## Sn2GeSi5 [P3m1]
DFT-PBEsol results
remark: doubtful: the average over energy may be far from the value at the Fermi level itself, and can even change the other way
density of states within about 0.2 eV of the Fermi level: 0.104 states/eV per atom

## Ga5AlN4As2 [P3m1]
DFT-PBEsol results
formation energy: -0.29 eV/atom

## Ag2GeMoN4 [I-4], keeping the Na2GeMoN4 lattice
MACE-MPA-0 (machine-learned potential) results
remark: without LO-TO splitting
highest zone-center phonon frequency: 708 cm-1

## As2SSe2 [R-3m]
DFT (LDA) results
lowest optical phonon at the zone centre (negative if imaginary): 65.95 cm⁻¹

## ScAlN2 [I41/amd], +1.5% biaxial strain in the (001) plane
DFT-r2SCAN results
lattice constant a: 4.439 Å
lattice constant c: 8.294 Å
density: 4.063 g/cm³
mean distance to the nearest neighbour: 2.018 Å
shortest distance from Al to its first shell of neighbours: 1.963 Å
longest distance from Al to its first shell of neighbours: 2.222 Å

## MgCdGe2P3As [P1], +4.5% uniaxial strain along [010]
DFT-HSE06 results
calculated band gap: 1.72 eV

## Cs2OsO2F4 [C2/m]
AM05 results
remark: doubtful: it includes the strain energy of another functional's geometry
formation energy: -1.99 eV/atom

## Zr2Mg [I4/mmm], keeping the Zr2Cd lattice
DFT-PBEsol results
density of states within about 0.2 eV of the Fermi level: 0.889 states/eV per atom
mean Fermi velocity: 3.202 10⁵ m/s
Drude plasma energy (mean over directions): 3.940 eV
Drude plasma energy (in the basal plane): 4.187 eV
Drude plasma energy (along c): 3.393 eV
resistivity times mean free path, ρλ (mean over directions): 13.88 10⁻¹⁶ Ω m²

## MgZn4Se5 [I-4m2], biaxial ε_∥ = -4.5%, (001) plane
DFT (LDA) results
volume: 21.7 Å³/atom

## Rb2Cs2ThO4 [C2/m]
r2SCAN+D4 results
remark: doubtful
hole mass (harmonic mean over directions): 2.245 m_e

## Rh2B [Pnnm]
HSE12 results
volume: 11.6 Å³/atom

## CaNb2Ir2 [I4/mmm]
DFT-PBEsol results
lowest optical phonon at the zone centre (negative if imaginary): 120.1 cm⁻¹
resistivity from phonons at 300 K (in the basal plane): 18.96 μΩ cm
resistivity from phonons at 300 K (along c): 21.35 μΩ cm
electron-phonon coupling constant λ: 0.233
electrons' mean free path at 300 K: 9.913 nm

## MgSnBr6 [R-3]
DFT-HSE06 results
calculated band gap: 2.21 eV

## Ti5Ga [Cmmm]
DFT-r2SCAN results
density of states within about 0.2 eV of the Fermi level: 1.190 states/eV per atom

## Ca3YLu2Co6 [Cmmm]
DFT-PBEsol results
remark: without LO-TO splitting
highest zone-center phonon frequency: 229 cm-1

## BaPd2Al [Pmmn]
DFT-r2SCAN results
remark: doubtful
density of states within about 0.2 eV of the Fermi level: 0.377 states/eV per atom

## Na2HgSe2 [I4/mmm], +1.6% biaxial strain in (001), no Poisson relaxation
evGW0@PBEsol results
calculated smallest direct gap: 3.159 eV

## Sn3SSeTe [Cm]
DFT-HSE06 results
calculated band gap: 0.31 eV

## AgCuF6 [R-3], biaxial ε_∥ = -1.2%, (11-20) plane
DFT-PBEsol results
remark: without LO-TO splitting
highest zone-center phonon frequency: 542 cm-1

## Pt2CdZn [Pmmm]
PET-OMAD-S (machine-learned potential) results
lowest optical phonon at the zone centre (negative if imaginary): 77.11 cm⁻¹

## BaGa2Sb [P4mm]
r2SCAN+D3(BJ) results
formation energy: -0.51 eV/atom

## HfNb2TaC4 [P2/m]
DFT-PBEsol results
phonon-limited resistivity at 300 K: 20.6 μΩ cm

## MnFe2Ni [R-3m]
MACE-MPA-0 (machine-learned potential) results
volume: 11.2 Å³/atom

## beta-NaN3
DFT-r2SCAN results
calculated band gap: 4.43 eV

## L12 Pd3Ag, biaxial ε_∥ = -1.5%, (001) plane
DFT (LDA) results
density of states within about 0.2 eV of the Fermi level: 1.056 states/eV per atom

## V5Ru [Cmmm]
DFT-r2SCAN results
electron-phonon coupling constant λ: 0.576
electrons' mean free path at 300 K: 4.785 nm

## KAcTe2 [R-3m]
r2SCAN+D3(BJ)-ATM results
mean electronic relative permittivity: 5.154
long-wavelength refractive index (mean over directions): 2.270
birefringence (extraordinary less ordinary index): -0.274

## AlGaS5 [I-4]
DFT-HSE06 results
calculated smallest direct gap: 2.981 eV
hole mass (harmonic mean over directions): 0.918 m_e

## Mo6RhCu [Pm-3]
DFT-PBEsol results
density of states within about 0.2 eV of the Fermi level: 1.099 states/eV per atom
shear modulus (Hill average): 93.96 GPa
Young's modulus (Hill average): 252.5 GPa
elastic constant C11: 488.0 GPa
elastic constant C12: 160.5 GPa
elastic constant C44: 63.64 GPa

## BaTl2 [Imma]
SevenNet-l3i5 (machine-learned potential) results
volume: 35.7 Å³/atom

## CGe2Si5 [P3m1], shear strain of +1.5% between the [11-20] and [1-100] directions
OFR2 results
density of states within about 0.2 eV of the Fermi level: 0.068 states/eV per atom

## NiWO4 [P2/c], biaxial ε_∥ = +0.75%, (010) plane
DFT-r2SCAN results
remark: not the ground state
largest spin moment on one atom: 1.681 μB
energy relative to the unstrained cell: 1.084 meV/atom
mean in-plane stress, positive in tension: 2.171 GPa
experiment: NiWO4 (P2/c): ordered moment 2.25 μB (for Ni, by neutron diffraction, on a single crystal)